Formula	Space group	System	Method	Remark	Computed band gap [eV]	experiment
Au3In	Fm-3m	-	DFT (r2SCAN)	-	0.0	-
VCl3 (vanadium(III) chloride)	R-3	biaxially strained by +1.5% in the (0001) plane	rVV10	not the ground state	0.0	VCl3 (R-3): band gap 2.08 eV (film, 1 layer, 4.3 K, scanning tunnelling spectroscopy)
alpha-gallium orthophosphate	-	-	HSE06@PBE	-	6.6	band gap 7.1 eV
Hf3TaSe7Te	P3m1	uniaxial strain ∥ [0001]: +3%, transverse dimensions constant	rVV10	-	0.0	-
PbSnO3 (lead metastannate)	P4mm	keeping the PbTiO3 lattice	HSEsol	-	3.3	unstrained PbSnO3 (Fd-3m): band gap 2.8 eV (powder, UV-vis diffuse reflectance)
Sn2GeSiO8	Cmm2	-	hybrid DFT (HSE06)	-	3.6	-
CdZn2S3	P3m1	-	PBE0	-	3.1	-
Ti2HfCN2	P3m1	+2.4% biaxial strain in the (0001) plane, other dimensions held	RPBE	-	0.0	-
ordered Mg0.375Zn0.625S	Pm	-	HSE06@PBE	-	3.5	-
Ga2PAs	P3m1	P3m1 order with 17% unlike pairs	PBE0@PBE	-	2.5	GaP0.5As0.5 (alloy, F-43m): band gap 2.05 eV
Cd2STe	R3m	-	HSEsol	-	0.8	-
epsilon-InSe	P-6m2	-1.6% biaxial strain in the (0001) plane	HSE06@PBE	-	1.2	unstrained InSe (P-6m2): band gap 1.31 eV (4 K, near-band-edge photoluminescence peak)